Task: estimate the r2SCAN+rVV10 result for the antipolar Pbca phase of HfO2 with 6.25% Ce substitution on the cation sublattice (epitaxially strained to the (111) plane of the polar phase at +2% biaxial strain, in its own lowest-energy orientation, single Hf30Ce2O64 SQS).
Answer: average AIM (Bader) charge of Ce 2.42 e, average AIM (Bader) charge of Hf 2.73 e and average AIM (Bader) charge of O -1.36 e

Q: What does B3LYP-D4/C-PCM with no outer waters give for aqueous [Ag(NH3)(H2O)3]⁺ (roughly tetrahedral, singlet)?
A: The largest harmonic wavenumber is 3845 cm⁻¹.

Q: What does r2SCAN-D4//PBE0-D3(BJ) give for the gas-phase reaction Mg(thd)2 → Mg(thd) + thd (thd: 2,2,6,6-tetramethyl-3,5-heptanedionato) (remark: not checked against measurements)?
A: The bond strength as the dissociation enthalpy at T = 298 K is 521.4 kJ mol⁻¹.

Q: What does PBEsol give for one adsorbed Ru atom on an Pt(100) substrate (remark: the same calculation in r2SCAN+rVV10 missed its lab check on barriers)?
A: The lowest hopping diffusion barrier is 1.321 eV and the E_exch, barrier for swapping with a top-layer atom is 0.302 eV.

Q: What does rev-vdW-DF2 give for NiCp2 adsorbed on bare C54-TiSi2(001) (undissociated, 0.64 molecules/nm²) (remark: not checked against measurements; may include a relaxation of the slab itself; partly dissociated, with a bond stretched by over 18%; the thin slab distorts; the surface is metastable, as it has a lower form; a bond of the surface opens)?
A: The binding energy to the surface (negative if bound) is -3.69 eV.

Q: What does rev-vdW-DF2 give for the reaction C2H4* → CH2CH* + H* on Mo(321) (remark: this method missed its lab check)?
A: The Ea from the adsorbed reactant is 0.57 eV and the apparent activation barrier, referenced to the gas-phase reactant is -1.24 eV.

Task: estimate the r2SCAN+rVV10 result for Bi_Ga in free-standing monolayer GaSe.
Answer: q at EF = E_VBM + Eg/2 0.00 e

When Cu (Fm-3m) is measured, the volume is 11.49 Å³/atom (180 K, diffraction).
Q: What does r2SCAN give for Cu (Fm-3m)?
A: The cell volume per atom is 11 Å3/atom.

Task: estimate the r2SCAN result for an O atom (neighbours Zn at 1.91 Å (which has 4 O), Zn at 2.01 Å (3 O), Zn at 2.05 Å (4 O), Zn at 2.19 Å (4 O); 3.65 Å from the defect) at an O vacancy holding one H (charge 0; as H on metal; the missing O was bonded to 2 Ga and 2 Zn; nearest metals Ga at 1.8 Å, Zn at 2.6 Å, Zn at 2.8 Å, Zn at 3.3 Å and Ga at 3.4 Å) in amorphous GaZnO_x (Ga/Zn = 1/2) (remark: a learned potential made the glass; this form is never the stable one in HSE06).
Answer: s-channel spin population in the atom's projector augmented-wave sphere 0.005 electrons and α minus β p-electron population in the atom's PAW sphere 0.072 electrons

Task: estimate the LAK on r2SCAN geometries result for an O atom (neighbours Ga at 1.83 Å (which has 4 O), Ga at 1.87 Å (4 O), Ga at 2.02 Å (6 O); 2.6 Å from the defect) at interstitial H (charge 0; as unbonded H; nearest metals Ga at 2.6 Å, Ga at 2.9 Å, Ga at 2.9 Å, Ga at 2.9 Å and Ga at 3.0 Å) in Ga2O3 (amorphous) (remark: a learned potential made the glass; the structure isn't a minimum in HSE06; this form is never the stable one in HSE06).
Answer: s-channel spin population in the atom's projector augmented-wave sphere 0.002 electrons and α minus β p-electron population in the atom's PAW sphere 0.035 electrons

Q: What does B3LYP-D4/C-PCM give for the splitting of WO2(OH)-OWO2OH (model cluster for WO3) at its W–O bond by the HF2⁻ anion together with the NH4⁺ cation in aqueous medium (1 M pre-complexed etchant, +3 explicit H2O, new metal-ligand bond forms first) (remark: this method missed its lab check; the metal has fewer neighbors than in many solids, so may react far more easily than its film; the metal may hold too few waters; ωB97M-V's barriers on metals are below measured ones; forms with a further bridge, which can be much lower, were left out)?
A: The free energy rise between the two structures that determine the ωB97M-V barrier (25 °C) is 52.5 kJ mol⁻¹.

Q: What does ωB97M-V//ωB97X-D3(BJ) give for gaseous Mo(NMe2)2⁺ (cation of: bis(dimethylamido)molybdenum)?
A: The ground state multiplicity M is 4.

Q: What does r2SCAN give for an O atom (bonded to 1 In, 1 Ga and 1 Zn; 2.97 Å from the defect) at an O vacancy holding one H (charge +1; as H on metal; the missing O was bonded to 1 In and 2 Zn; nearest metals In at 1.9 Å, Zn at 2.2 Å, Zn at 2.3 Å, Zn at 3.3 Å and In at 4.1 Å) in a-InGaZnO4 at a low density of 5.24 g/cm³ (remark: such values missed their lab check; a learned potential made the glass; includes a lasting rearrangement of the glass)?
A: The NQCC C_Q for ¹⁷O is -4.93 MHz and the EFG asymmetry parameter η is 0.70.

Q: What does LDA give for polar orthorhombic (Pca21) ZrO2 with Gd on 6.25% of the cation sites and compensating vacancies on 1.56% of the O sites ((111) film at -1% biaxial strain, one quasi-random Zr30Gd2O63 cell, single domain, axis 1 the long one and 3 along the polarization as counted from fluorite) (remark: not checked against measurements; the polar phase is strongly distorted)?
A: The stiffness coefficient C44 is 56 GPa, the stiffness coefficient C55 is 67 GPa and the stiffness coefficient C66 is 102 GPa.

Task: estimate the RPBE-D3//r2SCAN+rVV10 result for a freestanding MoS2 monolayer with adsorbed AsH3 (undissociated, 0.72 molecules/nm²) (remark: not checked against measurements).
Answer: binding energy to the surface (negative if bound) -0.23 eV

Q: What does transition-state theory on HSE06-D3(BJ)//r2SCAN+rVV10 give for the etch step (*Si)(*SiF)2SiF + HF(g) → (*SiF)2SiF2 + *SiH (HF breaking the Si-Si back bond) on F/Si(110) at a coverage of one F on every top-layer Si atom (in-plane cell area of 1.25 nm²) (remark: r2SCAN+rVV10 missed its lab check on barriers)?
A: The log10 of the rate of passage through the TS in s⁻¹ per free site from the gas-phase reactant at 1 Torr and 25 °C is -22.4, the log10 of the rate of passage through the TS in s⁻¹ per free site from the gas-phase reactant at 1 Torr and 250 °C is -11.4, the log10 of the rate of passage through the TS in s⁻¹ per free site from the gas-phase reactant at 1 Torr and 600 °C is -5.5 and the log10 of the elementary-step rate constant in s⁻¹ from the adsorbed state at T = 25 °C is -15.8.

Q: What does r2SCAN+rVV10 give for a C atom (bonded to H, N and 2 C; one of 2 alike) of gaseous (diisopropylamino)silane (SiH3(NiPr2)) (molecule in isolation)?
A: The C-H bond distance is 1.09 Å, the C-N bond distance is 1.47 Å and the C-C bond distance is 1.53 Å.

Q: What does r2SCAN with HSE06 band edges give for a ruthenium interstitial defect (Ru_i) in monoclinic ZrO2 (P21/c) (remark: a lower state may be missing)?
A: The lower limit of the stable charge states is -2 e.

Q: What does transition-state theory on r2SCAN+rVV10 (no better than guessing on published processes) give for the initial uptake of MoO2Cl2 after the inhibitor (diethylamino)trimethylsilane (100 Pa; a full layer wherever it stays) on clean Mo(110) surface versus an a-SiO2 surface with 4.1 OH groups per nm² (10 Pa precursor partial pressure) (remark: this method missed its lab check on sticking probabilities; first steps on ideal surfaces, not a film's selectivity; one patch of a glass that a learned potential made; the slab has a lower form; this approach missed its lab check on selectivity; uptake on Mo(110) is rough)?
A: The log10 uptake rate on Mo(110) minus log10 uptake rate on SiO2 at 250 °C is 11.7.

Task: estimate the rev-vdW-DF2 result for the reaction Ir(Cp)* + O* → Ir* + cyclo[CH(O)CHCHCHCH]* on Ir(111) (remark: the saddle is only one stage's, and another may be higher; a much lower path may exist; DFT didn't follow the whole path).
Answer: Ir–C distance in the transition state, breaking bond 2.07 Å, C···O distance in the TS geometry (bond making) 1.85 Å, ν‡ (magnitude of the imaginary frequency, fixed slab) 410 cm⁻¹, q_ads(TS), net Bader charge -0.75 e and ZPE correction to Ea,fwd -0.07 eV

Q: What does r2SCAN give for a freestanding (110) thin film (t = 1.82 nm) of NiAl (Pm-3m) (slab of 9 atomic layers, ordered F adlayer (8.6 atoms/nm²) on the top surface, 300 K, transport along [001]) (remark: not checked against measurements)?
A: The ballistic conductance per unit width G/W is 20.4 G₀/nm, the area-normalized ballistic conductance is 0.866 ×10¹⁵ S/m², the area-normalized ballistic conductance relative to bulk is 0.877, the (σ/τ)/(σ/τ)_bulk at equal constant τ is 0.659 and the fraction of the adsorbate-free film's ballistic conductance along the same lattice direction is 0.888.

Q: What does r2SCAN give for the Σ13 (31-40) twin boundary in WC-type MoP?
A: The shortest Mo–Mo interatomic distance is 3.03 Å, the shortest Mo–P interatomic distance is 2.30 Å and the shortest P–P interatomic distance is 2.62 Å.

Task: estimate the r2SCAN+rVV10 result for the reaction Cl* + H* → HCl(g) (recombinative desorption) at neighbouring atoms of two dimers in one row (Si-Cl and Sn-H) on otherwise clean Si(001)-(2×1) surface (surface supercell of 2.36 nm²) (remark: the saddle may be that of another motion).
Answer: R(Cl-H) in the transition-state geometry, new bond 1.30 Å, R(Sn-H) in the transition-state geometry, bond broken 2.84 Å, R(Si-Cl) in the transition-state geometry, bond broken 3.36 Å and lower bound on ν_imag at the transition state 21 cm⁻¹

Q: What does rev-vdW-DF2//r2SCAN+rVV10 give for 1,2,4-triazole adsorbed on clean (110) facet of W (supercell area of 1.13 nm²) (remark: this method missed its lab check on desorption)?
A: The energy of molecular adsorption, with negative values meaning bound is -2.18 eV.

Q: What does HSE06//r2SCAN+rVV10 give for a rearranged form of amorphous SiO2 with OH, after adsorbing 5.5 HF per nm² (1.45 nm² cell) (remark: a rebuilt layer, which a real surface needn't reach; one patch of a glass that a learned potential made)?
A: The highest occupied energy level in the top half of the slab with respect to vacuum is -9.48 eV and the vacuum-referenced CBM projected on the upper half of the slab is -1.89 eV.

Task: estimate the PBE0-D3(BJ) result for gaseous Mo(vinyl)F5.
Answer: dipole moment 3.01 D, HOMO level -9.13 eV, theoretical ΔE_HOMO-LUMO 4.36 eV, zero-point correction 143.6 kJ mol⁻¹, standard molar entropy at 298 K 400 J/(mol K) and harmonic frequency of the mode with the highest IR intensity 728 cm⁻¹

Task: estimate the ωB97M-V//ωB97X-D3(BJ) result for the gas-phase dissociation 1,3-C4F6⁻ → CF2CFCCF2 + F⁻ (parent molecule: hexafluoro-1,3-butadiene) (remark: not checked against measurements).
Answer: E_diss at 0 K 1.56 eV

Task: estimate the r2SCAN result for an In atom (bonded to 6 O; 2.93 Å from the defect) at interstitial H (charge -1; as a hydroxyl; nearest metals In at 2.7 Å, In at 2.7 Å, In at 2.7 Å, In at 2.8 Å and In at 2.9 Å) in amorphous InGaO_x (In/Ga = 3/1) (remark: not checked against measurements; a learned potential made the glass; it may ionize in a larger cell; metals trap two of the electrons, and in HSE06 such forms are almost never as stable as charge +1; without the cell's charged background, about 0.2 eV higher per unit of positive charge; with the core hole its sign may differ).
Answer: In 1s XPS binding energy shift (initial-state approximation) referenced to the mean of all In sites in the defect-free film -0.47 eV and initial-state In 1s core-level binding energy shift relative to the same atom in the defect-free structure 0.02 eV

Q: What does PBE0-D3(BJ)//ωB97X-D3(BJ) give for the gas-phase DEA channel SiF(OSiH3) + e⁻ → SiF + SiH3O⁻ (remark: not checked against measurements)?
A: The thermodynamic threshold (T = 0 K) is 2.40 eV.

Task: estimate the DD-r2SCAN result for a molybdenum interstitial defect (Mo_i) in GaN (total magnetization (μB): 2 for q = +2, 1 for q = +1) (remark: such values missed their lab check).
Answer: classical (Franck-Condon) emission energy for radiative electron capture at charge +2 0.30 eV, vertical absorption energy for exciting an electron from the defect at charge +1 to the conduction band 1.70 eV, Eem for hole capture at q = +1 (vertical, if radiative) 1.99 eV and vertical absorption energy for exciting a valence band electron to the defect at charge +2 3.39 eV

Q: What does LAK on r2SCAN geometries give for an O atom (bonded to 3 In and 1 Zn; 2.80 Å from the defect) at interstitial H (charge -1; as H on metal; nearest metals In at 1.7 Å, In at 1.9 Å, In at 2.7 Å, In at 2.8 Å and In at 3.4 Å) in amorphous InZnO_x (In/Zn = 1/1) (remark: such values missed their lab check; a learned potential made the glass; usually not the lowest form at this charge)?
A: The NQCC C_Q for ¹⁷O is 2.41 MHz.

Task: estimate the HSE06-D3(BJ)//r2SCAN+rVV10 result for the reaction [C2H3O2]* + Ru(EtCp)2 → EtCp* + [C2H3O2]Ru(EtCp)* (Ru(EtCp)2 = bis(ethylcyclopentadienyl)ruthenium) at a full inhibitor layer of acetic acid (bound by AcOH + OH* → C2H3O2* + H2O; 6.7 per nm²), less one molecule per cell, on amorphous HfO2 with 6.7×10¹⁴ OH/cm² (supercell area of 1.19 nm²) (remark: not checked against measurements; from a constrained structure, not a true saddle; one patch of a glass that a learned potential made).
Answer: ΔE‡ relative to the separated reactants 4.20 eV and activation barrier from the adsorbed state 4.91 eV